Computed values

When Be2HgZnS4 (P3m1) is calculated with r²SCAN+D4 (remark: doubtful: it includes the strain energy of another functional's geometry), the formation energy is -0.85 eV/atom. When cubic Li₃SbSe₄ (P-43m, no. 215) is calculated with DFT (r2SCAN), the calculated band gap is 2.13 eV. Experiment gives Al2Ge2O7 (C2/c) a volume of 11.39 Å³/atom (diffraction). We ran DFT (r2SCAN) on monoclinic Al₂Ge₂O₇ (C2/m, no. 12) and found that its volume is 10.7 Å³/atom. When KLiSe (P4/nmm) is calculated with GW (G0W0 from PBEsol), the calculated smallest direct gap is 4.214 eV.